DFT results

Y₆AgIn (I4/mmm); r²SCAN; average volume per atom: 29 Å³/atom
Ca3SbP (R3c); r2SCAN+rVV10; average volume per atom: 31 Å³/atom
Mg₅Cu₄ (C2/m); r²SCAN; average volume per atom: 16 Å³/atom
Fr₂KAt₃ (P3̄m1); r2SCAN+rVV10; average volume per atom: 57 Å³/atom
Hf₂N (R3̄m); r²SCAN; average volume per atom: 15 Å³/atom
Li₄TlF₇ (F4̄3m); r²SCAN; average volume per atom: 13 Å³/atom
PaPu2F11 (Ibam); r2SCAN+U; average volume per atom: 18 Å³/atom
IrCuZn₂ (Cmmm); r²SCAN; average volume per atom: 13 Å³/atom
K₅WO₆ (C2/m); r²SCAN; average volume per atom: 17 Å³/atom
(C₆H₁₀N₂)Cl₂ (P1̄); r2SCAN+rVV10; average volume per atom: 10 Å³/atom; vs measured: volume 9.82 Å³/atom (100 K, diffraction)
Rb3ZnH5 (I4/mcm); r²SCAN; average volume per atom: 20 Å³/atom
K₄Ce₃PuSe₈ (R3̄m); r2SCAN+rVV10; average volume per atom: 31 Å³/atom
Cu₅Au₂ (C2/m); r²SCAN; average volume per atom: 13 Å³/atom
KTeOF₃ (P4₂/n); r²SCAN; average volume per atom: 17 Å³/atom; vs measured: volume 16.71 Å³/atom (diffraction)
LaCu₂In₅ (Immm); r²SCAN; average volume per atom: 22 Å³/atom
CaAu₄Zn₂ (I4/mmm); r²SCAN; average volume per atom: 18 Å³/atom
SrPdP₆ (C2/m); r²SCAN; average volume per atom: 22 Å³/atom
K4SnSb2F14 (P-1); r²SCAN; average volume per atom: 16 Å³/atom; vs measured: volume 16.50 Å³/atom (298 K, diffraction)
Cs₂KTlBi₂ (Ibam); r2SCAN+rVV10; average volume per atom: 45 Å³/atom
CrPd₁₅Sn₄ (P4/mmm); r²SCAN; average volume per atom: 16 Å³/atom
BiCoF₅ (C2/c); r2SCAN+U; average volume per atom: 16 Å³/atom
CeNbO4Cl (C2/m); r²SCAN; average volume per atom: 18 Å³/atom
La₂ScPt₃Si₄ (P4̄m2); r²SCAN; average volume per atom: 19 Å³/atom
Ba₃Ni₃Zn (Cmcm); r²SCAN; average volume per atom: 25 Å³/atom